Calculated properties

compound; space group; system; theory; remark; result; measured
CdI2-type Br2Fe; -; two-dimensional structure, 1L; DFT (LDA); -; work function 5.14 eV; -
SnBiSbS4; R3m; sheet, 2 layers; DFT (LDA); doubtful; electron affinity 5.51 eV; -
Mo; Im-3m, No. 229; -; DFT-PBE; -; volume 15.9 Å³/atom; volume = 15.57 Å³/atom (diffraction)
ordered Sc0.5Al0.5N; P-4m2, No. 115; -; B3LYP; -; calculated band gap 3.93 eV; -
ordered In0.4Ga0.2Al0.4As; Cm, No. 8; -; PET-MAD-S 1.6 (machine-learned potential); -; formation energy -0.48 eV/atom; -
Cr3N6Nb2Ta; P31m, No. 157; -; DFT-PBEsol; -; "density of states within about 0.4 eV of the Fermi level 0.573 states/eV per atom; spin polarisation near the Fermi level -10.59 %; largest spin moment on one atom 1.148 μB; energy of mixing from NbCrN2 and TaCrN2 in the P3m1 structure -1.420 meV/atom"; -
rhombohedral GeTe; -; (11-20) surface plane, 10.4 Å thick; DFT-PBE; -; ionization energy 4.58 eV; -
BiSb3Te6; P1, No. 1; -; vdW-DF-cx; -; calculated gap between filled and empty levels 0.045 eV; -
ordered Hf0.5Zr0.5Si; P21/m, No. 11; (010) surface plane, 3.8 Å thick; DFT-PBE; -; work function 3.93 eV; -
GaSbSe2Te; R3m, No. 160; two-dimensional structure, thickness of 2 layers; optB88-vdW; -; density of states at the Fermi level 0.169 states/eV per atom; -
GaHfLi; P-6m2, No. 187; (11-20) surface plane, 8.8 Å thick; DFT-PBE; -; work function 3.97 eV; -
ClCs; -; (110) surface slab, ~14 Å thick, outermost Cl replaced by F; PBE0+D3(BJ)-ATM; -; electron affinity 0.32 eV; -